Calculated properties

When the (111) surface of Ni8N (Fm-3m) (8.2 Å film) is calculated with DFT-PBEsol, the surface energy is 2.26 J/m2. We ran TASK on a sheet of HgPH3 (P21/m) (3 layers thick) and found that its share of 589 nm light that the free film absorbs is 0.000 % and its share of 193 nm light that the free film absorbs is 14.86 %. We ran DFT-HSE06 on the (001) InSnSe3 surface (P-1) (14.4 Å thick film) and found that its work function is 5.30 eV. When a (110) film of MgSbSe2Br (around 11 Å in thickness, indices relative to the ordered structure's axes, outermost Br exchanged for I) is calculated with DFT-PBEsol, the ionization potential is 5.76 eV. We ran PET-MAD-S 1.6 (machine-learned potential) on the (11-20) ZrAuGa surface (P-6m2) (8.7 Å thick film) and found that its surface energy is 1.80 J/m2. When the (100) HgZnSe2 surface (Pna21) (7.2 Å thick film) is calculated with BLYP+D3 (remark: doubtful: it includes the strain energy of another functional's geometry), the surface energy is 0.48 J/m2. We ran DFT-r2SCAN on the (101) Ba3In2O4S2 surface (I4/mmm) (12.7 Å thick film) and found that its ionization potential is 4.69 eV. We ran DSH on rhombohedral LaAlO3 and found that its theoretical band gap is 6.46 eV. Measurements on it find a band gap of 5.6 eV (single crystal, optical measurement). When Rh3Pt5 (C2) is calculated with TM, the density of states within about 0.4 eV of the Fermi level is 1.583 states/eV per atom. We ran rev-vdW-DF2 on Cu_{Ni} (site 6 of 6) in Co5Pt3Ni6 (P3m1) (16.7% Cu-doped) and found that its density of states within about 0.4 eV of the Fermi level is 1.151 states/eV per atom, its spin polarisation near the Fermi level is -62.48 %, its net spin moment of the cell is 12.1 μB and its largest spin moment on one atom is 1.766 μB. We ran vdW-DF-cx on a (010) film of SrNiF4 (around 7 Å in thickness, indices relative to the ordered structure's axes, outermost F exchanged for Cl) and found that its electron affinity is 5.80 eV. We ran DD-r2SCANH on P_{S} (4-fold site) in Bi2OS2 (Cmme) (substitution level 1/12) (remark: doubtful: a missing or small moment may come from starting with too little spin, or none) and found that its theoretical widest gap near the Fermi level is 0.913 eV, its theoretical gap between filled and empty levels is 0.000 eV, its net spin moment of the cell is 0.000 μB and its largest spin moment on one atom is 0.000 μB. Experimentally, Bi2OS2 (P4/nmm) has an optical gap of 0.99 eV (from a Tauc plot that assumes a direct transition, at an unstated temperature, by diffuse reflectance, on a powder). We ran DFT-r2SCAN on Au_{La}^{×} (next to 7 Pt) in La4Pt3Au (Pmm2) (32-atom supercell, referenced to the pure elements) (remark: doubtful) and found that its formation energy is 1.72 eV. When Cd_{Hg} (2-fold site) in Hg2OCl (P-1) (substitution level 1/16) is calculated with DD-PBE0, the theoretical widest gap near the Fermi level is 2.782 eV and the theoretical gap between filled and empty levels is 2.782 eV. When Sb_{S}^{×} (6-fold site) in InSbSTe2 (P1) (30-atom supercell) is calculated with r2SCAN+D3(BJ), the mean outward shift of the defect site's first shell of neighbours is 0.068 Å and the largest shift of a host atom is 0.178 Å. When the (10-11) BaZn2Sb2 surface (P-3m1) (10.5 Å thick film) is calculated with DFT-r2SCAN, the electron affinity is 3.22 eV.